DFT results

## Pt5Pd (Cmmm)
MACE-MPA-0 (machine-learned potential) results
bulk modulus: 235 GPa

## rhombohedral CaZnGe2 (R-3m)
HSE results
volume: 21.9 Å³/atom

## trigonal LiSrCuF6 (P312)
HSE results
theoretical band gap: 4.18 eV

## NbAuAl (Cmcm)
BEEF-vdW results
theoretical band gap: 0.00 eV

## tetragonal SrNiZnAl2 (I4mm)
r²SCAN results
theoretical band gap: 0.00 eV

## MnV2 (I41/amd)
OFR2 results
remark: doubtful
magnetic moment: 0.52 μB/atom

## rhombohedral ordered Cd0.5Zn0.5Se (R3m)
SevenNet-l3i5 (machine-learned potential) results
volume: 26.7 Å³/atom

## trigonal Ti2Sn2PtS10 (P-3m1)
r²SCAN+rVV10 results
theoretical band gap: 0.45 eV

## monoclinic Ba6STeSe4 (C2/m)
HSEsol results
theoretical smallest direct gap: 2.830 eV

## tetragonal BeNaAgSiSe4 (I-4)
DD-RSH-CAM results
theoretical band gap: 3.13 eV

## orthorhombic Ba4BiAsO8 (Cmmm), +0.75% uniaxial strain along [100]
r²SCAN results
energy relative to the unstrained cell: 0.377 meV/atom
uniaxial stress, positive in tension: 0.960 GPa

## Rb2ThAu2Te4 (C2/m)
r²SCAN results
theoretical band gap: 1.19 eV

## trigonal TaNi2As2 (P-3m1)
r²SCAN results
resistivity times mean free path, ρλ (along c): 14.56 10⁻¹⁶ Ω m²

## orthorhombic La2NiZn (Amm2), -1.5% biaxial strain in the (001) plane
GGA-PBEsol results
lowest optical phonon at the zone centre (negative if imaginary): 50.64 cm⁻¹

## monoclinic ordered Zr0.5Ti0.5Te2 (P2/m)
HSE06+D3(BJ) results
volume: 26.1 Å³/atom

## 3R-CuGaO2
HISS results
theoretical smallest direct gap: 4.669 eV
observed: CuGaO2 (Pna21): band gap = 1.47 eV (powder, diffuse reflectance absorption edge)

## delta-Pd2Al3
r²SCAN results
volume: 15.9 Å³/atom

## tetragonal RhPd5 (P4/mmm), -3% biaxial strain in the (100) plane, other dimensions held
r²SCAN results
density of states within about 0.2 eV of the Fermi level: 1.768 states/eV per atom
energy relative to the unstrained cell: 40.12 meV/atom
mean in-plane stress, positive in tension: -15.93 GPa

## tetragonal ZrNiCuSi2 (I-4m2), -1.2% uniaxial strain along [100]
SOGGA results
volume: 13.5 Å³/atom

## trigonal MgPb2SSe2 (P3m1)
WC results
hole mass (harmonic mean over directions): 0.203 m_e

## monoclinic AcLaTl2S4 (P2/m)
MACE-MPA-0 (machine-learned potential) results
formation energy: -1.52 eV/atom

## Ti2WCu (P4/mmm)
r²SCAN results
bulk modulus: 160 GPa

## cubic ordered Hf0.5Ti0.5Ni2 (F-43m)
PET-OMat-S (machine-learned potential) results
volume: 13.1 Å³/atom

## LaCo2Ge2 (I4/mmm), on the lattice of LaAu2Ge2
HISS results
theoretical band gap: 0.00 eV